DFT results

| formula | space group | case | observed | theory | remark | volume [A^3/atom] |
|---|---|---|---|---|---|---|
| PdPt3Si4 | Pm | +1% (010) biaxial strain | - | MACE-MPA-0 (machine-learned potential) | - | 15.2 |
| Al4AgAu | Cccm | - | - | PET-OMat-S (machine-learned potential) | - | 17.8 |
| InScN2 | R-3m | -2% (10-10) biaxial strain | - | MACE-MPA-0 (machine-learned potential) | - | 11.8 |
| Ti2PbSrO6 | I-42m | uniaxial [001] strain of +3% | - | SevenNet-l3i5+D3(BJ) (machine-learned potential) | - | 12.3 |
| HfZrSr2O6 | Pmm2 | - | - | PBE | - | 14.4 |
| HgTiO3 | R-3c | -2% uniaxial strain along [1-100] | - | PBEsol | - | 11.3 |
| InN | F-43m | +3% uniaxial strain along [110] | unstrained InN (P63mc): volume 15.39 Å³/atom (diffraction) | PET-OMat-S (machine-learned potential) | - | 16.3 |
| Cu2NCl | C2 | - | - | LDA | - | 13.5 |
| CrVCoC2 | Pnnm | - | - | PBE | - | 8.7 |
| TaNb2B2 | P4/mbm | +3% biaxial strain in the (001) plane | - | PBE | - | 13.3 |
| AlZn2V | P4/mmm | - | - | PET-MAD-S 1.6 (machine-learned potential) | - | 13.7 |
| GaIn2AsSb2 | Pm | - | - | r2SCAN | - | 30.8 |
| W2MoGe2Si4 | Cm | -4.5% uniaxial strain along [010] | - | PBEsol | - | 13.5 |
| B6N5P | P-6m2 | at 4 GPa | - | r²SCAN+D3(BJ) | - | 9.4 |
| Fe4HfTi | F-43m | - | - | PBEsol | doubtful | 12.9 |
| SnTiS4 | Cmmm | - | - | r2SCAN | - | 21.4 |
| InGaBi2 | R3m | +0.8% biaxial strain in the (0001) plane | - | PET-MAD-S 1.6 (machine-learned potential) | - | 35.7 |
| Ga2Cu2S3Se | C2 | - | - | PBEsol | - | 19.3 |
| Ga2PAs | P3m1 | - | - | PET-OMat-S+D3(BJ) (machine-learned potential) | - | 21.5 |
| RbLiCu2Br6 | I-4m2 | at 1.5 GPa | - | PET-OMat-S (machine-learned potential) | - | 26.8 |
| aluminium oxide | R3m | - | Al2O3 (R-3c): volume 8.48 Å³/atom (diffraction) | SCAN | - | 9.0 |
| MgLi3 | Fm-3m | - | - | PET-OMAD-S (machine-learned potential) | - | 19.9 |
| chalcopyrite AgGaSe2 | I-42d | - | volume 24.26 Å³/atom (diffraction) | r2SCAN | - | 25.0 |
| KHF2 | I4/mcm | +1.5% uniaxial strain along [100] | unstrained KHF2 (I4/mcm): volume 13.68 Å³/atom (diffraction) | PET-OMat-S+D3(BJ) (machine-learned potential) | - | 13.7 |
| fcc aluminium | - | uniaxial [111] strain of -2% | unstrained Al (Fm-3m): volume 16.60 Å³/atom (diffraction) | PET-OMAD-S (machine-learned potential) | - | 16.0 |
| zinc-blende CdTe | F-43m | -0.75% biaxial strain in the (001) plane | unstrained CdTe (F-43m): volume 34.01 Å³/atom (diffraction) | PET-OMAD-S (machine-learned potential) | - | 34.1 |
| hexagonal trisodium antimonide | P6_3/mmc | - | volume 29.48 Å³/atom (diffraction) | PET-OMat-S (machine-learned potential) | - | 29.9 |
| Sn3Si5 | Pm | - | - | optB86b-vdW | - | 25.3 |
| Hf2SnSiO8 | I-4m2 | - | - | MACE-MPA-0 (machine-learned potential) | - | 12.3 |
| SnAl2PbO6 | P4/mmm | - | - | PBEsol | - | 10.4 |
| PbCaZr2O6 | P4/mmm | - | - | PBEsol | - | 14.0 |
| HfMgSi2O7 | C2 | uniaxial [010] strain of -1.5% | - | MACE-MPA-0 (machine-learned potential) | - | 11.7 |